DFT results

## GaRu3 (space group Pm-3m)
PBEsol results
energy of formation: 0.16 eV per atom

## GeIr (space group P63mc)
vdW-DF-cx results
remark: doubtful: it includes the strain energy of another functional's geometry
energy of formation: 0.48 eV per atom
lab value: GeIr (Pnma): formation enthalpy = -66.21 kJ/mol (direct synthesis calorimetry)

## Sn2Zr (space group P6422)
vdW-DF-cx results
computed band gap: 0.00 eV

## CrSb2Zr6 (space group P-62m), -0.5% uniaxial strain along [1-100]
PBEsol+DMFT results
computed band gap: 0.00 eV